First-principles data

As$_4$Se$_5$ [No. 11] by PBEsol+D3(BJ) (remark: doubtful) => hole effective mass (harmonic mean over directions) 0.791 m₀
SbSF [No. 62] by DFT-LDA => volume per atom 17.4 Å³/atom
YZn$_2$Al$_3$ [No. 191] by HSEsol => near-Fermi-level density of states (DOS, window half-width ≈ 0.2 eV) 0.336 states/eV per atom
InSc3N2As2 [P3m1] by PET-MAD-S 1.6 (machine-learned potential) => volume per atom 20.5 Å³/atom
GaCuOS [No. 166] by hybrid DFT (HSE06) => near-Fermi-level density of states (DOS, window half-width ≈ 0.2 eV) 0.056 states/eV per atom
HfMoSe2Te2 [P-3m1], on the lattice of HfZrSe2Te2 by rVV10 (remark: without LO-TO splitting) => highest Γ-point phonon frequency 215 cm⁻¹
MgCdS2 [Pc] by DFT (r2SCAN) => ρ 3.621 g/cc, avg. NN distance r$_{NN}$ 2.480 Å, cell length a 3.880 Å, unit cell dimension b 7.351 Å, lattice parameter c 7.110 Å, lattice angle β of the conventional cell 114.7 deg
NaAgSe [No. 194] by N12-SX => computed band-gap energy 0.58 eV
Al3GaO6 [Pc], -2% uniaxial strain along [010] by DFT (PBEsol) (remark: without LO-TO splitting) => highest Γ-point phonon frequency 797 cm⁻¹
MgGaInSe$_2$Te$_2$ [No. 5] by r²SCAN+rVV10 => electron effective mass 0.18 m₀
CdIn2SiN4 [I-42m], at 15 GPa by DFT (r2SCAN) => volume per atom 12.6 Å³/atom
SrAl$_2$C$_2$ [No. 164] by sX-LDA => volume per atom 13.6 Å³/atom
CuGaSn2O6 [R3] by MS-PBEl => formation energy -1.29 eV per atom
PdAlSb [F-43m] by DFT-LDA => volume per atom 19.3 Å³/atom
monoclinic VBiO4 [C2/c] by SevenNet-l3i5 (machine-learned potential) => volume per atom 13.2 Å³/atom [lab value: volume 12.93 Å³/atom (4 K, diffraction)]
Rb2OsO2F4 [C2/m] by DFT (PBEsol) (remark: doubtful) => mean electronic dielectric constant ε$_∞$ 2.675, orientationally averaged refractive index in the long-wavelength limit 1.635
wurtzite GaP [P63mc], +1.6% uniaxial strain along [11-20] by DD-RSH-CAM => computed band-gap energy 1.98 eV [lab value: GaP (P63mc): band gap 2.19 eV (nanostructure, film, 10 K, photoluminescence excitation)]
Li$_3$GaI$_4$ [No. 139] by DFT-LDA => elastic modulus C$_{33}$ 55.98 GPa, elastic modulus C$_{44}$ 11.17 GPa, highest phonon frequency at q = 0 for the cell used in the calculation 268.2 cm⁻¹, isotropic Poisson ratio (VRH) 0.255, aggregate compressional wave velocity V$_P$ 3.094 km s⁻¹, transverse acoustic velocity v$_T$ in polycrystalline form 1.774 km s⁻¹
Hg3PClI2 [Pm] by PET-MAD-S 1.6 (machine-learned potential) => arithmetic mean of the Voigt and Reuss shear moduli 8.50 GPa, VRH Young's modulus 22.08 GPa, isotropic Poisson ratio (VRH) 0.298, aggregate compressional wave velocity V$_P$ 2.088 km s⁻¹, transverse acoustic velocity v$_T$ in polycrystalline form 1.120 km s⁻¹, elastic Debye temperature θ$_D$ 117.0 K
VW$_3$ [No. 123] by BLYP => volume per atom 16.0 Å³/atom
LuInOS [No. 67] by hybrid DFT (HSE06) => volume per atom 19.3 Å³/atom
AlGa3P2Sb2 [C2], -2% biaxial strain in the (100) plane by hybrid DFT (HSE06) => computed direct gap E$_g$,dir 1.979 eV
BaAlGaO$_4$ [No. 1] by DFT (PBEsol) => elastic Debye temperature θ$_D$ 376.6 K
SbP5 [Cm] by rev-vdW-DF2 (remark: doubtful: the gap is so narrow that the bands may be inverted) => hole effective mass (harmonic mean over directions) 0.286 m₀
Ga$_2$TeS [No. 186] by HSE06+D3 => computed direct gap E$_g$,dir 1.461 eV
KMg$_4$Bi$_3$ [No. 166] by DFT (PBEsol) => arithmetic mean of the Voigt and Reuss shear moduli 15.55 GPa, VRH Young's modulus 38.81 GPa, elastic modulus C$_{11}$ 54.77 GPa, elastic modulus C$_{12}$ 23.21 GPa, elastic modulus C$_{13}$ 11.94 GPa, elastic modulus C$_{33}$ 36.23 GPa
Ti$_2$Sn$_3$C$_5$ [No. 160] by PBEsol+DMFT => computed band-gap energy 0.82 eV
In4P3As [R-3m] by GFN1-xTB (tight binding) (remark: without LO-TO splitting) => highest Γ-point phonon frequency 285 cm⁻¹
SrPdF$_6$ [No. 225], +3% biaxial strain parallel to (001), zero out-of-plane strain by DFT-LDA => E(ε) − E(0) 14.00 meV per atom, half-trace of the in-plane stress tensor (compression negative) 3.950 GPa
SrSnSeO$_6$ [No. 149] by DFT (PBEsol) => elastic modulus C$_{33}$ 113.9 GPa, elastic modulus C$_{44}$ 40.75 GPa, isotropic Poisson ratio (VRH) 0.296, aggregate compressional wave velocity V$_P$ 5.663 km s⁻¹, transverse acoustic velocity v$_T$ in polycrystalline form 3.048 km s⁻¹, elastic Debye temperature θ$_D$ 423.9 K
Ni$_8$Al$_3$B [No. 89] by DFT (r2SCAN) => ρ 6.996 g/cc, avg. NN distance r$_{NN}$ 2.204 Å, cell length a 5.238 Å, lattice parameter c 4.855 Å, average nearest-neighbor distance at the 6-coordinate Ni site 2.363 Å
V3Ni2 [I4/mmm], +2% uniaxial strain along [001] by DFT (r2SCAN) => computed band-gap energy 0.00 eV